Q: What does rev-vdW-DF2 give for the neutral Ag vacancy (site 2 of 2) in Ag2Ba2Se3 in #2 (28-site supercell)?
A: The computed largest E_g near the Fermi energy is 1.207 eV and the computed ε(lowest unoccupied) − ε(highest occupied) is 0.000 eV.

Task: estimate the DFT (r2SCAN) result for a Ta atom occupying an Y lattice site (site 4 of 4) in Y4Ba3O9 in #146 (8.33% Ta substitution).
Answer: computed largest E_g near the Fermi energy 3.235 eV and computed ε(lowest unoccupied) − ε(highest occupied) 0.559 eV
Experiment gives undoped Y4Ba3O9 (R3) a band gap of 5.59 eV (powder, diffuse reflectance).